r2SCAN gives GeC [P3m1] ((0001) biaxial strain, ε_∥ = -4.5%, ε_⊥ = 0) a strain energy per atom of 87.51 meV per atom and a mean in-plane normal stress in the tension-positive convention of -28.97 GPa.
PBE+U gives Rb2KFe2F7 [I4/mmm] a cell volume per atom of 16.7 Å3/atom.
PBEsol predicts that Ga4P3As [Amm2] (+2.25% uniaxial strain along [100], other dimensions held) (remark: without LO-TO splitting) has an ω_max(Γ) of 349 1/cm.
PBE predicts that SiC [R-3m] (remark: without LO-TO splitting) has an ω_max(Γ) of 875 1/cm. In the lab, SiC (3-layer polytype, F-43m) shows a highest zone-centre phonon of 795 cm⁻¹ (Raman).
PET-OMat-S (machine-learned potential) predicts that ScZrRu₃Ni₃ [P-4m2] has a cell volume per atom of 14.2 Å3/atom.
r2SCAN gives CuPt-ordered GaAs₀.₅Sb₀.₅ a length of lattice vector a of 4.178 angstrom, a cell parameter along the c axis of 20.48 angstrom, a ρ of 5.408 g cm⁻³, an average distance from each atom to its closest neighbor of 2.508 angstrom, a shortest Ga–X distance (X in the first shell) of 2.454 angstrom and a largest Ga–ligand distance in the first coordination shell of 2.655 angstrom.
PBE+D3(BJ) predicts that ordered InSb₀.₅P₀.₅ [P4mm] has a mean Fermi speed of 5.012 10⁵ m/s.
PBEsol gives Hf₂TiCN₂ [I4mm] ((001)-plane biaxial strain: +1%) a length of lattice vector a of 3.185 angstrom, a cell parameter along the c axis of 13.28 angstrom, a ρ of 10.97 g cm⁻³, an average distance from each atom to its closest neighbor of 2.159 angstrom, a shortest Hf–X distance (X in the first shell) of 2.164 angstrom and a largest Hf–ligand distance in the first coordination shell of 2.337 angstrom.